Calculations on Li2ScTlS2Se2 (P1, #1) (uniaxial strain ε = -2.25% along [010]) with DFT (PBEsol) (remark: without LO-TO splitting) yield a highest zone-center phonon of 370 cm⁻¹.

Calculations on Zr2PdN (R3m, #160) with OFR2 yield a density of states within about 0.2 eV of the Fermi level of 0.699 states/eV per atom and a mean Fermi velocity of 2.778 10⁵ m/s.

Calculations on MgAl2SnO6 (R3) with DD-r2SCANH+SOC yield a calculated smallest direct gap of 6.819 eV.

With r2SCAN+D3(BJ), we obtain for Cs3PS3 (R3m, #160) (uniaxial strain ε = +0.75% along [1-100]) a mean electronic relative permittivity of 3.672 and a long-wavelength refractive index (mean over directions) of 1.916.

Calculations on MnRuAl (P4/nmm, #129) with DFT (PBEsol) yield a density of states within about 0.2 eV of the Fermi level of 1.063 states/eV per atom, a shear modulus (Hill average) of 131.4 GPa, a Young's modulus (Hill average) of 332.9 GPa, an elastic constant C11 of 385.7 GPa, an elastic constant C12 of 142.5 GPa and an elastic constant C13 of 197.0 GPa.

With DFT (r2SCAN), we obtain for LiO (P42/mnm, #136) (under an applied pressure of 20 GPa) a volume of 7.1 Å³ per atom. In experiments on LiO (P63/mmc) at ambient pressure, the volume is 8.37 Å³/atom (diffraction).

With BEEF-vdW, we obtain for CoRh3Sn8 (P422, #89) a density of states within about 0.4 eV of the Fermi level of 0.495 states/eV per atom.

With DFT (PBEsol), we obtain for Mg4P2O (I4/mmm) a volume of 15.4 Å³ per atom.

With hybrid DFT (HSE06), we obtain for MgTiIrGa (F-43m, #216) a lattice constant a of 6.190 Å, a density of 9.357 g/cm³ and a mean distance to the nearest neighbour of 2.680 Å.

With DFT (PBEsol), we obtain for InGaAl2N4 (Cm, #8) a calculated smallest direct gap of 1.685 eV.

With DFT (PBEsol), we obtain for IrCuZnAl (I-4m2, #119) a bulk modulus of 187 GPa.

Calculations on SrCdCu4O6 (Pmm2, #25) with DFT (r2SCAN) (remark: doubtful: the cell and its end members may not have kept one structure) yield an energy of mixing from SrCu2O3 and CdCu2O3 in the Pmmn structure of 7.822 meV/atom.

Calculations on SrCdSbH (P3m1, #156) with hybrid DFT (HSE06) yield a volume of 24.2 Å³ per atom.

With DFT (r2SCAN), we obtain for MgZnSeS (P1, #1) (under biaxial strain of -1.2% in the (001) plane) an energy relative to the unstrained cell of 1.964 meV/atom and a mean in-plane stress, positive in tension of -1.173 GPa.

With r2SCAN+D3(BJ)-ATM, we obtain for LiAlO2 (P41212) a volume of 10.3 Å³ per atom. In the lab, it shows a volume of 10.52 Å³/atom (diffraction).

Calculations on Ni2Al3In (Pn-3m) with hybrid DFT (HSE06) yield a bulk modulus of 112 GPa.

Calculations on Zr2NbNi2 (Immm, #71) with hybrid DFT (HSE06) yield a calculated band gap of 0.00 eV.

With r2SCAN+SOC, we obtain for Zr2SnN (P63/mmc, #194) a formation energy of -1.23 eV per atom.

With DFT (r2SCAN), we obtain for NbPt3 (P4/mmm, #123) a volume of 15.8 Å³ per atom. Experimentally, NbPt3 (P21/m) has a volume of 15.35 Å³/atom (diffraction).

With HSE06+D3(BJ), we obtain for Sn3SeS5 (P3m1) (remark: without LO-TO splitting) a highest zone-center phonon of 371 cm⁻¹.

With MACE-MPA-0 (machine-learned potential), we obtain for Ti2TaMo3 (P3m1, #156) a bulk modulus of 197 GPa.

Calculations on LiAgZnSiSe3Te (P1, #1) with DFT (PBEsol) yield a lowest optical phonon at the zone centre (negative if imaginary) of 44.35 cm⁻¹.

Calculations on SrPdP (P63/mmc, #194) with TPSS yield a formation energy of -0.97 eV per atom.

Calculations on Sn2Si3Ge5 (R3m) (+0.75% shear strain between [0001] and [1-100]) with PET-OMAD-S (machine-learned potential) yield an energy relative to the unstrained cell of 0.124 meV/atom and a shear stress of 0.204 GPa.

Calculations on SrNi2As2 (I4/mmm, #139) (under biaxial strain of +1.5% in the (100) plane) with DFT (PBEsol) yield a lattice constant c of 10.29 Å, a density of 6.724 g/cm³, a mean distance to the nearest neighbour of 2.525 Å, a shortest distance from Sr to its first shell of neighbours of 3.255 Å, a longest distance from Sr to its first shell of neighbours of 4.172 Å and a strain normal to the (100) plane of -0.685 %. In the lab, unstrained SrNi2As2 (ThCr2Si2-type tetragonal, I4/mmm) shows a = 4.154, c = 10.29 Å (300 K).

With BEEF-vdW, we obtain for Pd3Nb2O8 (P-1, #2) a calculated band gap of 0.39 eV.

Calculations on Pb6SSe3Te2 (C2/m, #12) with PET-OMAD-S (machine-learned potential) (remark: without LO-TO splitting) yield a highest zone-center phonon of 155 cm⁻¹.

Calculations on InGaYP3 (P63mc, #186) with r2SCAN+rVV10 yield an electron effective mass of 0.12 electron masses.

With DFT (r2SCAN), we obtain for EuRhGa (P4/nmm, #129) a volume of 22.0 Å³ per atom.

With DFT (r2SCAN), we obtain for Ga4SeSTe4 (P1, #1) a mean electronic relative permittivity of 7.728 and a long-wavelength refractive index (mean over directions) of 2.780.

With DFT (PBEsol), we obtain for Sc4Ti2MgZnN2 (I4/mmm) a lowest optical phonon at the zone centre (negative if imaginary) of 41.94 cm⁻¹.

With DFT (PBEsol), we obtain for Ga2BP3 (I-4m2, #119) (remark: doubtful) a mean electronic relative permittivity of 11.21, a mean lattice thermal conductivity at 300 K of 45.38 W/(m K), a lattice thermal conductivity across the c axis at 300 K of 51.04 W/(m K), a mean lattice thermal conductivity at 300 K with a single isotope of each element of 47.95 W/(m K) and a long-wavelength refractive index (mean over directions) of 3.348.